Computed values

| Crystal | Symmetry | System | observed | Method | Remark | Result |
|---|---|---|---|---|---|---|
| ordered Sn0.5Si0.5O2 | Cmmm | +1% uniaxial strain along [100] | - | LDA | - | volume 9.8 Å³ per atom |
| Ag2BaTe4Zr | Cmm2 | - | - | MACE-MPA-0 (machine-learned potential) | without LO-TO splitting | highest zone-center phonon frequency 219 cm⁻¹ |
| Be15Fe8Tm6 | Fm-3m | - | - | GGA-PBE | - | lattice constant a 11.36 Å |
| Pb2S6ScTa | Fm-3m | - | - | GGA-PBEsol | - | volume 22.6 Å³ per atom |
| TiSi4C5 | R3m | - | - | PET-MAD-S 1.6 (machine-learned potential) | - | elastic constant C44 95.18 GPa; Poisson's ratio (Hill average) 0.220; longitudinal speed of sound in a polycrystal 10.61 km/s; transverse speed of sound in a polycrystal 6.357 km/s; elastic Debye temperature 945.0 K |
| CrH2 | Fm-3m | on the lattice of VH2 | - | r²SCAN | - | net magnetic moment 1.06 μB per atom |
| Al4LaTi | P6/mmm | +3% uniaxial strain along [11-20] | - | GGA-PBEsol | - | lattice constant c 6.816 Å; density 4.092 g/cm³; mean distance to the nearest neighbour 2.738 Å; shortest distance from Al to its first shell of neighbours 2.573 Å; longest distance from Al to its first shell of neighbours 3.288 Å; mean transverse strain -0.759 % |
| Bi2Pd | I4/mmm | - | volume 24.46 Å³/atom (diffraction) | vdW-DF-C09 | - | volume 24.6 Å³ per atom |
| CNNbW | Pmm2 | -4.5% biaxial strain in the (010) plane, other dimensions held | - | PET-OMat-S (machine-learned potential) | - | energy relative to the unstrained cell 134.2 meV/atom; mean in-plane stress, positive in tension -48.49 GPa |
| NiSi4Ti3 | Pmc21 | -1% biaxial strain in the (001) plane | - | GGA-PBE | - | density of states within about 0.4 eV of the Fermi level 0.540 states/eV per atom; energy relative to the unstrained cell 1.719 meV/atom; mean in-plane stress, positive in tension -1.946 GPa |
| Bi2O6PbZr | R32 | - | - | MACE-MPA-0 (machine-learned potential) | - | volume 16.7 Å³ per atom |
| Ti2Al3C4 | P63/mmc | - | - | GGA-PBEsol | - | formation energy -0.43 eV per atom |
| Cd2Se2SnTe | P3m1 | - | - | GGA-PBE | - | formation energy -0.40 eV per atom |
| ordered Mg0.5Zn0.5O | P3m1 | P3m1 order with 17% unlike pairs | - | GGA-PBEsol | - | energy relative to the P3m1 order with 33% unlike pairs 2.107 meV/atom |
| FeLa2O6Sc | P4/mmm | at 10 GPa | - | AM05 | - | net magnetic moment 0.24 μB per atom |
| CrLiO6Si2 pyroxene | C2/c | spins alternating (001) planes | - | r²SCAN | - | density 3.440 g/cm³; mean distance to the nearest neighbour 1.688 Å |
| BrNi2Sb | P-4m2 | - | - | PET-OMat-S (machine-learned potential) | - | formation energy 0.07 eV per atom |
| AlIn3N6Sc2 | P1 | - | - | GGA-PBEsol | - | theoretical band gap 1.79 eV |
| AlBiInP | R3m | -3% biaxial strain in the (0001) plane | - | GGA-PBEsol | - | energy relative to the unstrained cell 18.95 meV/atom; mean in-plane stress, positive in tension -3.663 GPa |
| TlBiTe2 | R-3m | - | - | LDA | without LO-TO splitting | highest zone-center phonon frequency 113 cm⁻¹ |
| GePdPtSi | Pm | +2% biaxial strain in the (010) plane | - | GGA-PBEsol | - | theoretical band gap 0.00 eV |
| Mg3PSb | P3m1 | - | - | PET-MAD-S 1.6+D3(BJ) (machine-learned potential) | - | formation energy -0.61 eV per atom |
| CrMoO6 | P4mm | - | - | PET-OMAD-S (machine-learned potential) | - | lowest optical phonon at the zone centre (negative if imaginary) -171.6 cm⁻¹ |
| ordered Ge0.25Si0.75O2 | C2 | -0.5% biaxial strain in the (001) plane | - | GGA-PBE | - | volume 15.2 Å³ per atom |
| BiGe2Sb3Te8 | Pm | - | - | MACE-MPA-0 (machine-learned potential) | - | lowest optical phonon at the zone centre (negative if imaginary) 12.67 cm⁻¹ |
| Ag | Fm-3m | - | volume 16.87 Å³/atom (diffraction) | GGA-PBE | - | volume 17.8 Å³ per atom |
| Ag2FeO6Si2 | Fdd2 | - | - | r²SCAN | - | largest spin moment on one atom 3.620 μB |
| CdCuLaPd | F-43m | - | - | GGA-PBE | - | volume 21.3 Å³ per atom |
| S2Zr | - | sheet, -0.75% biaxial strain in its plane | - | GFN1-xTB (tight binding) | - | energy relative to the unstrained cell 0.955 meV/atom; mean in-plane stress, positive in tension -0.501 N/m |
| Bi2RuFeO6 | Pmm2 | - | - | GGA-PBE | doubtful | volume 14.0 Å³ per atom |
| wurtzite InSb | - | - | InSb (F-43m): Poisson's ratio 0.298 (isotropic average of measured elastic constants), longitudinal speed of sound 3.7 km/s, transverse speed of sound 1.91 km/s (293 K); InSb (zinc blende, F-43m): microindentation hardness 225 kgf/mm² (20 g load, PMT-3 microhardness tester); InSb (zincblende, F-43m): Debye temperature 200 K (from elastic constants) | RPBE+D3 | doubtful | elastic constant C44 15.30 GPa; Poisson's ratio (Hill average) 0.302; Vickers hardness (empirical estimate) 2.726 GPa; longitudinal speed of sound in a polycrystal 3.397 km/s; transverse speed of sound in a polycrystal 1.808 km/s; elastic Debye temperature 182.9 K |
| Al2LaLuO6 | Pmma | -2.4% biaxial strain in the (010) plane | - | GGA-PBE | - | lattice constant a 7.341 Å; lattice constant b 5.384 Å; lattice constant c 5.203 Å; density 7.490 g/cm³; mean distance to the nearest neighbour 1.959 Å; shortest distance from Lu to its first shell of neighbours 2.199 Å |